Computed values

HSE06@PBE predicts that w-BN in P63mc has a calculated largest energy gap near the Fermi level of 6.602 eV and a calculated gap between the highest occupied and lowest unoccupied levels of 6.602 eV. In the lab, BN (phase not stated) shows a band gap of 6.4 eV (300 K, indirect).

GGA-PBEsol predicts that Re_Ta in Li2NbO6Ta in R3, No. 146 (1 in 4) has a net spin magnetic moment per cell of 1.999 μB.

GGA-PBEsol predicts that GePt2Si in Pmc2_1, No. 26 has a cell parameter a of 3.651 angstrom, a unit-cell parameter b of 6.014 angstrom, a unit cell dimension c of 5.649 angstrom, a density of 13.14 g cm⁻³, an average nearest-neighbour interatomic distance of 2.434 angstrom and a smallest interatomic separation of 2.394 angstrom.

LDA gives the (100) surface of CoFe in Cmmm (8.3 Å film) (remark: doubtful: it includes the strain energy of another functional's geometry) a surface energy of 3.2 J m-2.

PBE+D3(BJ) predicts that Cl_Te (site 4 of 6) in BiSb3Te6 in Cm, No. 8 (1 in 18) has a cell parameter a of 7.514 angstrom, a unit-cell parameter b of 4.350 angstrom, a unit cell dimension c of 19.70 angstrom, an average nearest-neighbor distance at the 3-coordinate dopant site of 2.974 angstrom and an atomic volume change ΔΩ/Ω0 of -0.412 %.

WC predicts that the (100) surface of WMoSi4 in C2/m (7.9 Å film) has a work function of 4.5 eV.

SevenNet-0 (machine-learned potential) predicts that a (110) slab of fcc palladium (11.0 Å film) has a surface energy of 1.4 J m-2. Measurements on Pd (fcc, Fm-3m) find a mean surface energy of 2.1 J/m².

r²SCAN gives SnHfO4 in Cmmm a cell parameter a of 6.769 angstrom, a unit-cell parameter b of 6.819 angstrom, a unit cell dimension c of 3.198 angstrom, a density of 8.128 g cm⁻³, an average nearest-neighbour interatomic distance of 2.071 angstrom and a smallest interatomic separation of 2.066 angstrom.

r²SCAN predicts that the (010) surface of Al2PAs in Cm (6.0 Å film) has a VBM depth below vacuum of 5.7 eV.

GGA-PBEsol gives the (100) surface of CoNiAl2 in P21 (9.1 Å film) a work function of 4.6 eV.

GGA-PBE predicts that B1 silver bromide has a mean electronic dielectric constant ε∞ of 5.925, a static refractive index n(0) averaged over directions of 2.434 and a birefringence (ne − no) of 0.000. In experiments on it, the electronic permittivity is 4.6 (table mostly at 300 K) and the refractive index is 2.252 (cubic, 293 K).

PBE+D3(BJ) predicts that a neutral Al vacancy in GaAlP2 in R3m (28-atom cell, from the pure elements) (remark: doubtful: it includes the strain energy of another functional's geometry) has a ΔEf of 3.0 eV.

HSE06@PBE gives 2H-tungsten ditelluride in P6_3/mmc, No. 194 a calculated band-gap energy of 1.2 eV. Measurements on WTe2 (1T' monolayer, Pmn21) find a band gap of 0.06 eV (monolayer, film, doped, ARPES).

PBE+D3(BJ) gives S_Se^{×} in MoS2Se2Ta in P-6m2, No. 187 (24-atom cell) (remark: doubtful) a DOS near EF (about ±0.4 eV) of 0.380 states/eV per atom.

GGA-PBEsol gives Mg_Ga (site 1 of 3) in AlGa3P3Sb in P3m1, No. 156 (1 in 12) (remark: doubtful: the moment doesn't fit the electron count, so bands are partly filled on this k-mesh) a net spin magnetic moment per cell of 0.553 μB and a largest local magnetic moment (spin contribution) of 0.054 μB.

PW91 gives a (110) slab of CuW in P4/mmm, No. 123 (14.9 Å film) a DOS near EF (about ±0.2 eV) of 0.828 states/eV per atom.

GGA-PBEsol predicts that Sn_Al (site 4 of 4) in Al4TaTi in Amm2, No. 38 (1 in 24) has a DOS near EF (about ±0.4 eV) of 0.457 states/eV per atom.

PET-MAD-S 1.6 (machine-learned potential) predicts that a (100) slab of Pd2Sb2Y in P4/nmm, No. 129 (6.7 Å film) has a surface energy of 0.8 J m-2.

LDA predicts that Cd_Ga in Ag2GaInTe4 in I-4, No. 82 (1 in 4) (remark: doubtful) has a substitution energy E_sub of 0.3 eV.

GGA-PBEsol gives the (100) surface of LaRhSi3 in I4mm (10.6 Å film) a work function of 3.9 eV.

r²SCAN+SOC predicts that an ultrathin sheet of NbS8Ta3 in P-3m1, No. 164 (2 layers) (remark: doubtful) has a DOS near EF (about ±0.2 eV) of 0.488 states/eV per atom.

GGA-PBEsol gives Ga6AlP2As5 in R3m a formation enthalpy of -0.3 eV atom⁻¹.

SevenNet-0 (machine-learned potential) predicts that HZO in Pc, No. 7 has a V/N of 12 Å³/atom.

GGA-PBE predicts that Pb3SSeSn2Te3 in C2, No. 5 (remark: doubtful: it includes the strain energy of another functional's geometry) has a ΔE_mix vs. Imm2 Pb3Sn2Se2Te3 and Imm2 Pb3Sn2S2Te3 of 0.498 meV per atom.